Calculated properties

Q: What does GGA-PBEsol give for LaAu in Cmcm (at 2 GPa)?
A: The longest center-to-vertex distance in the Au coordination polyhedron is 3.176 Å and the volumetric change is -2.534 %.

Q: What does GGA-PBE give for LiAgSnSb2 in P-4m2?
A: The density of electronic states g(E) within roughly 0.2 eV on either side of the Fermi level is 0.167 states/eV per atom.

Task: estimate the GGA-PBE result for K₃CO₃F in R3̄c ((101̄0) biaxial strain, ε∥ = +2%, ε⊥ = 0).
Answer: strain energy 2.202 meV atom⁻¹ and mean in-plane stress (negative in compression) 1.087 GPa

Task: estimate the DFT-LDA result for Li₂AuP in P6₃/mmc ((0001) biaxial strain, ε∥ = +2.4%, ε⊥ = 0).
Answer: density of electronic states g(E) within roughly 0.2 eV on either side of the Fermi level 0.073 states/eV per atom

Task: estimate the r²SCAN result for BaCrB3O7 in Cmme.
Answer: magnetization M 0.25 μ_B/atom

Q: What does vdW-DF2 give for NbO₂ in C2/m?
A: The formation energy per atom is -2.84 eV atom⁻¹.
As measured, NbO2 (I41/a) has a formation enthalpy of -796.2 kJ/mol (298 K).

Q: What does AIREBO (force field) give for cubic diamond (C) ((110)-plane biaxial strain: +3%)?
A: The strain energy is 39.03 meV atom⁻¹ and the mean in-plane stress (negative in compression) is 34.14 GPa.

Task: estimate the GGA-PBEsol result for an isolated sheet of WS₂.
Answer: average nearest-neighbor distance 2.401 Å, out-of-plane distance between the outermost atoms 3.137 Å, lattice parameter a 3.149 Å and mean distance between the sulfur site and the 3 closest atoms 2.401 Å

Task: estimate the GGA-PBEsol result for MgCu₂O₃ in Cmc2₁.
Answer: theoretical density 4.818 g/cm^3, average nearest-neighbor distance 1.938 Å, lattice parameter a 9.467 Å, unit-cell parameter b 5.509 Å, c lattice constant 5.271 Å and mean distance between the copper site and the 4 closest atoms 1.942 Å

Task: estimate the r²SCAN result for alpha-PbO2 in Pbcn.
Answer: lattice parameter a 5.057 Å, unit-cell parameter b 5.956 Å, c lattice constant 5.488 Å, theoretical density 9.612 g/cm^3 and average nearest-neighbor distance 2.140 Å
In the lab, PbO2 (Pbcn) shows a = 4.948, b = 5.951, c = 5.497 Å (diffraction, on the paper's own axes) and a density of 9.8 g/cm³ (α, columbite, X-ray density).

Q: What does GGA-PBE give for Nb₃Sn in Pm3̄m ((111)-plane biaxial strain: -1.5%)?
A: The calculated electronic band gap is 0.00 eV.
Experimentally, unstrained Nb3Sn (phase not stated) has a band gap of 0 eV (a metal, no gap).

Task: estimate the r²SCAN result for VW2MoSi8 in P2/m (-2% biaxial strain in the (010) plane).
Answer: density of electronic states g(E) within roughly 0.4 eV on either side of the Fermi level 0.231 states/eV per atom, strain energy 20.54 meV atom⁻¹ and mean in-plane stress (negative in compression) -12.98 GPa

Task: estimate the GGA-PBEsol result for MoGeSi in P4/mmm (+1.5% biaxial strain in the (001) plane).
Answer: density of electronic states g(E) within roughly 0.2 eV on either side of the Fermi level 0.135 states/eV per atom, strain energy 8.200 meV atom⁻¹ and mean in-plane stress (negative in compression) 6.402 GPa

Task: estimate the GGA-PBEsol result for β-Ga2Se3 in Cc (-1.5% biaxial strain in the (001) plane).
Answer: average volume per atom 23.9 Å³ per atom
Measurements on unstrained Ga2Se3 (Cc) find a volume of 24.56 Å³/atom (diffraction).

Task: estimate the SevenNet-l3i5 (machine-learned potential) result for Cs2RhCl3I3 in R3m.
Answer: average volume per atom 38.7 Å³ per atom

Task: estimate the r2SCAN+rVV10 result for GeSi₃C₃Sn in P3m1.
Answer: average volume per atom 14.0 Å³ per atom

Q: What does DFT-LDA give for chalcopyrite CuGaSe₂?
A: The lattice parameter a is 5.524 Å, the c lattice constant is 11.00 Å, the theoretical density is 5.764 g/cm^3, the average nearest-neighbor distance is 2.373 Å, the minimum first-shell coordination distance d_min of Se is 2.357 Å and the longest center-to-vertex distance in the Se coordination polyhedron is 2.420 Å.
As measured, CuGaSe2 (I-42d) has a = 5.614 Å and a density of 5.57 g/cm³ (chalcopyrite, X-ray density, X-ray diffraction).

Task: estimate the PBE+D3(BJ) result for HgSiSb₂ in R3m.
Answer: theoretical density 6.551 g/cm^3, average nearest-neighbor distance 2.808 Å, lattice parameter a 3.616 Å, c lattice constant 31.71 Å and mean distance between the mercury site and the 3 closest atoms 3.591 Å

Task: estimate the SevenNet-l3i5+D3(BJ) (machine-learned potential) result for In3GaSe4 in P3m1 (-1% uniaxial strain along [11-20]).
Answer: average volume per atom 28.4 Å³ per atom

Task: estimate the GGA-PBEsol result for NaZn₂ in P6/mmm (under 16 GPa pressure).
Answer: volumetric change -21.88 %

Task: estimate the rev-vdW-DF2 result for NbWTe₄ in P6̄m2.
Answer: average volume per atom 26.0 Å³ per atom

Task: estimate the SevenNet-l3i5+D3(BJ) (machine-learned potential) result for ordered Ge₀.₅Si₂.₅N₄ in I4̄ ((110)-plane biaxial strain: +2%).
Answer: average volume per atom 10.1 Å³ per atom

Task: estimate the vdW-DF-cx result for Mg2Mn3AlTe8 in R-3m.
Answer: calculated electronic band gap 0.00 eV

Task: estimate the PET-OMat-S (machine-learned potential) result for Hg4SSeTe2 in P3m1.
Answer: min. optical phonon freq. at Γ (imag. as negative) 17.27 cm^-1